DFT results

We ran r2SCAN-L on AgBrCl (P2/m) and found that its calculated E_gap is 0.00 eV. When BaIn₂P₂ (R-3m) is calculated with r2SCAN, the lowest zone-center optical phonon frequency (negative if imaginary) is 59.34 cm⁻¹. When Zr4SiC2P (P-6m2) is calculated with PET-OMAD-S (machine-learned potential), the lowest zone-center optical phonon frequency (negative if imaginary) is 100.5 cm⁻¹. We ran r2SCAN on HfS (I4₁md) (-3% biaxial strain in (001), no Poisson relaxation) and found that its mean nearest-neighbor separation is 2.539 Å, its shortest Hf–neighbor distance in the first coordination shell is 2.539 Å and its largest Hf–ligand distance in the first coordination shell is 2.558 Å. We ran PBEsol on Ga₃AlP₂Sb₂ (Cmm2) (fixed Ga₃AlP₂As₂ cell) and found that its calculated E_gap is 0.29 eV. We ran r2SCAN+rVV10 on TaRhRuCu (F-43m) and found that its formation energy from the elements is -0.30 eV atom⁻¹. When Ca₄TaNbAs₆ (C2) is calculated with optB88-vdW, the volume per atom is 28.5 Å3/atom. We ran PBEsol on MgAl2SnO6 (R3) (+1.5% biaxial strain in the (0001) plane, other dimensions held) and found that its static dielectric constant κ is 12.1. When SrZrO₂S (P4mm) is calculated with PBEsol, the mh* (harmonic average over directions) is 0.997 m_e, the Voigt–Reuss–Hill shear modulus is 40.06 GPa, the Hill Young's modulus EH is 105.1 GPa, the elastic stiffness constant C11 is 198.0 GPa and the elastic stiffness constant C12 is 67.00 GPa. When ordered Sn₀.₃₇₅Si₀.₆₂₅ (R3m) is calculated with r2SCAN, the volume per atom is 25.4 Å3/atom. We ran PBEsol on Pd₇Sb (Fm-3m) (remark: without LO-TO splitting) and found that its highest-frequency Γ mode without LO–TO splitting is 227 cm⁻¹. We ran r2SCAN on Ni₂SnSb (P-6m2) and found that its ρ(300 K) is 7.8 micro-ohm cm. When CrC (Cmcm) (on the lattice of CrB) is calculated with r2SCAN, the density of electronic states g(E) within roughly 0.2 eV on either side of the Fermi level is 0.691 states/eV per atom and the average electron speed at the Fermi level is 3.193 10⁵ m/s. When TiRuTe (F-43m) is calculated with HSE06, the calculated direct band gap is 2.132 eV. When CoS (F-43m) is calculated with r2SCAN+rVV10, the calculated E_gap is 0.00 eV. When HfNbV₂C₄ (Pmm2) (fixed HfNbTi₂C₄ cell) is calculated with LDA, the density of electronic states g(E) within roughly 0.2 eV on either side of the Fermi level is 0.460 states/eV per atom. When Al0.2Ga0.8Sb (alloy, F-43m) is measured, the band gap is 0.94 eV (300 K, cast ingot, p-type 8.6e17 to 2.8e18 cm-3, optical). We ran r2SCAN on Ga4AlSb5 (Imm2) (+2.25% shear strain between [001] and [010]) and found that its calculated direct band gap is 0.579 eV. We ran AM05 on Ca₆SeTe₂S₃ (C2) (remark: doubtful) and found that its electron band mass is 0.40 m_e. We ran B1WC on Ba₃OS₂ (P-3m1) and found that its calculated E_gap is 3.05 eV. We ran PET-OMat-S (machine-learned potential) on CaMgCu (I4mm) and found that its volume per atom is 22.4 Å3/atom. When Zn₂SnTe₄ (P-42m) is calculated with PET-MAD-S 1.6 (machine-learned potential), the bulk modulus K is 33 GPa. We ran rigid-ion Morse (force field) on spinel Ni₂GeO₄ (at a pressure of 4 GPa) (remark: without LO-TO splitting) and found that its highest-frequency Γ mode without LO–TO splitting is 914 cm⁻¹. When C₂BrNO (P-1) is calculated with LDA, the bulk modulus K is 10 GPa. When Cd2HgZn3S6 (P3m1) (+2% biaxial strain in the (10-10) plane) is calculated with Stillinger-Weber (force field), the volume per atom is 22.7 Å3/atom. Measurements on unstrained HfO2 (phase not stated) find a smallest direct gap of 5.9 eV. We ran GW (G0W0 from r2SCAN) on orthorhombic-II HfO₂ (+2.4% biaxial strain in (001), no Poisson relaxation) and found that its calculated direct band gap is 4.900 eV. When Sr₃PbO₄ (Amm2) (+3% isotropic strain within the (100) plane) is calculated with r2SCAN, the volume per atom is 18.2 Å3/atom. When Ti2TaMoNb2C6 (C2) (-0.5% biaxial strain in the (001) plane) is calculated with MN15-L, the calculated E_gap is 0.00 eV. When ordered Mg₀.₅Zn₀.₅Te (P3m1) is calculated with PBEsol on HSE06 bands + spin-orbit coupling, the isotropically averaged electron mobility μe at room temperature is 639.8 cm2/V·s, the μn (⊥ c, T = 300 K) is 690.1 cm2/V·s, the 300 K electron mobility along the crystallographic c-axis is 539.1 cm2/V·s, the orientation-averaged mobility of holes at room temperature is 75.78 cm2/V·s, the in-plane (ab) hole mobility at room temperature is 93.54 cm2/V·s and the out-of-plane (c-axis) hole mobility at room temperature is 40.24 cm2/V·s. When In4Sb3Bi (P-43m) (+1.5% biaxial strain in the (001) plane) is calculated with LDA+SOC, the volume per atom is 34.8 Å3/atom. When ordered Ta₀.₅Nb₁.₅Ni (Amm2) (-2.4% isotropic strain within the (100) plane) is calculated with PBEsol, the lowest zone-center optical phonon frequency (negative if imaginary) is 118.6 cm⁻¹. Measurements on unstrained CuAlO2 (delafossite 3R, R-3m) find a highest zone-centre phonon of 773 cm⁻¹ (powder, 300 K, Raman spectroscopy). When delafossite CuAlO₂ (R-3m) (+1% isotropic strain within the (10-10) plane) is calculated with PET-OMat-S (machine-learned potential) (remark: without LO-TO splitting), the highest-frequency Γ mode without LO–TO splitting is 707 cm⁻¹. When RbScGeBr₆ (P312) is calculated with r2SCAN, the volume per atom is 36.7 Å3/atom.